Computed values

[G₀W₀@r²SCAN] K2BaO2 (P-3m1): minimum direct gap from r²SCAN-based G₀W₀ = 4.40 eV, lowest direct bandgap relative to the fundamental bandgap (one-shot GW from r2SCAN) = 0.31 eV
[G₀W₀@r²SCAN] tetragonal Li2SrGeO4 (I-42m, No. 121): minimum direct gap from r²SCAN-based G₀W₀ = 7.25 eV, lowest direct bandgap relative to the fundamental bandgap (one-shot GW from r2SCAN) = 0.09 eV
[G₀W₀@r²SCAN] rhombohedral NaMgI3 (R-3, No. 148), start: r²SCAN: minimum direct gap from r²SCAN-based G₀W₀ = 5.58 eV, lowest direct bandgap relative to the fundamental bandgap (one-shot GW from r2SCAN) = 0.00 eV
[G₀W₀@r²SCAN] tetragonal Ti3Pt4Sb4 (I-42m, No. 121), start: r²SCAN: minimum direct gap from r²SCAN-based G₀W₀ = 1.26 eV, lowest direct bandgap relative to the fundamental bandgap (one-shot GW from r2SCAN) = 0.14 eV
[G₀W₀@r²SCAN] orthorhombic Ca2Al2O5 (Pmc2_1, No. 26), start: r²SCAN: minimum direct gap from r²SCAN-based G₀W₀ = 6.10 eV, lowest direct bandgap relative to the fundamental bandgap (one-shot GW from r2SCAN) = 0.00 eV
[G₀W₀@r²SCAN] BaYO(BO3) (P-6), start: r²SCAN: minimum direct gap from r²SCAN-based G₀W₀ = 6.11 eV, lowest direct bandgap relative to the fundamental bandgap (one-shot GW from r2SCAN) = 0.00 eV
[G₀W₀@r²SCAN] NaInAl2S4 (P4/mcc), start: r²SCAN: minimum direct gap from r²SCAN-based G₀W₀ = 1.12 eV, lowest direct bandgap relative to the fundamental bandgap (one-shot GW from r2SCAN) = 0.00 eV
[G₀W₀@r²SCAN] monoclinic KGeI3 (P2_1/m, No. 11), start: r²SCAN: minimum direct gap from r²SCAN-based G₀W₀ = 3.72 eV, lowest direct bandgap relative to the fundamental bandgap (one-shot GW from r2SCAN) = 0.19 eV
[G₀W₀@r²SCAN] Cs2AgYCl6 (Fm-3m): minimum direct gap from r²SCAN-based G₀W₀ = 6.80 eV, lowest direct bandgap relative to the fundamental bandgap (one-shot GW from r2SCAN) = 0.47 eV
[G₀W₀@r²SCAN] Sr4N2BrF (R-3m): minimum direct gap from r²SCAN-based G₀W₀ = 3.11 eV, lowest direct bandgap relative to the fundamental bandgap (one-shot GW from r2SCAN) = 0.11 eV
[G₀W₀@r²SCAN] cubic CsLiS (P2_13, No. 198), start: r²SCAN: minimum direct gap from r²SCAN-based G₀W₀ = 5.01 eV, lowest direct bandgap relative to the fundamental bandgap (one-shot GW from r2SCAN) = 0.07 eV
[G₀W₀@r²SCAN] orthorhombic K3InP2 (Ibam, No. 72), start: r²SCAN: minimum direct gap from r²SCAN-based G₀W₀ = 1.79 eV, lowest direct bandgap relative to the fundamental bandgap (one-shot GW from r2SCAN) = 0.00 eV
[G₀W₀@r²SCAN] rhombohedral NaPrSe2 (R-3m, No. 166) (remark: 4f levels left out): minimum direct gap from r²SCAN-based G₀W₀ = 4.00 eV, lowest direct bandgap relative to the fundamental bandgap (one-shot GW from r2SCAN) = 0.68 eV
[G₀W₀@r²SCAN] orthorhombic CsTaS3 (Cmc2_1, No. 36): minimum direct gap from r²SCAN-based G₀W₀ = 1.56 eV, lowest direct bandgap relative to the fundamental bandgap (one-shot GW from r2SCAN) = 0.00 eV
[G₀W₀@r²SCAN] ScTaPt2Sn2 (I-42d), start: r²SCAN: minimum direct gap from r²SCAN-based G₀W₀ = 1.47 eV, lowest direct bandgap relative to the fundamental bandgap (one-shot GW from r2SCAN) = 0.00 eV
[G₀W₀@r²SCAN] monoclinic Rh2O3 (C2/m, No. 12), start: r²SCAN: minimum direct gap from r²SCAN-based G₀W₀ = 1.79 eV, lowest direct bandgap relative to the fundamental bandgap (one-shot GW from r2SCAN) = 0.02 eV; vs experimental value: Rh2O3 (III, Pbca): band gap 1.2 eV
[G₀W₀@r²SCAN] orthorhombic Sr2SiS4 (Ama2, No. 40), start: r²SCAN: minimum direct gap from r²SCAN-based G₀W₀ = 5.34 eV, lowest direct bandgap relative to the fundamental bandgap (one-shot GW from r2SCAN) = 0.12 eV; vs experimental value: Sr2SiS4 (P21/m): optical gap 4.35 eV (roughly, the onset of absorption, at an unstated temperature, by diffuse reflectance, on a powder)
[G₀W₀@r²SCAN] dolomite-type MgSn(BO3)2, start: r²SCAN: minimum direct gap from r²SCAN-based G₀W₀ = 7.11 eV, lowest direct bandgap relative to the fundamental bandgap (one-shot GW from r2SCAN) = 0.07 eV
[G₀W₀@r²SCAN] tetragonal KLiZnS2 (I-4m2, No. 119): minimum direct gap from r²SCAN-based G₀W₀ = 4.48 eV, lowest direct bandgap relative to the fundamental bandgap (one-shot GW from r2SCAN) = 0.05 eV
[G₀W₀@r²SCAN] tetragonal Li2BaGeS4 (I-42m, No. 121), start: r²SCAN: minimum direct gap from r²SCAN-based G₀W₀ = 4.04 eV, lowest direct bandgap relative to the fundamental bandgap (one-shot GW from r2SCAN) = 0.00 eV; vs experimental value: band gap 3.66 eV (powder)
[G₀W₀@r²SCAN] tetragonal ordered Ba0.5Sr0.5O (P4/mmm, No. 123): minimum direct gap from r²SCAN-based G₀W₀ = 4.03 eV, lowest direct bandgap relative to the fundamental bandgap (one-shot GW from r2SCAN) = 0.02 eV
[G₀W₀@r²SCAN] monoclinic Sr2LuNbO6 (P2_1/c, No. 14): minimum direct gap from r²SCAN-based G₀W₀ = 5.42 eV, lowest direct bandgap relative to the fundamental bandgap (one-shot GW from r2SCAN) = 0.11 eV
[G₀W₀@r²SCAN] Au4ICl7 (P1), start: r²SCAN: minimum direct gap from r²SCAN-based G₀W₀ = 2.32 eV, lowest direct bandgap relative to the fundamental bandgap (one-shot GW from r2SCAN) = 0.07 eV
[G₀W₀@r²SCAN] monoclinic B2As (C2/m, No. 12), start: r²SCAN: minimum direct gap from r²SCAN-based G₀W₀ = 2.73 eV, lowest direct bandgap relative to the fundamental bandgap (one-shot GW from r2SCAN) = 0.23 eV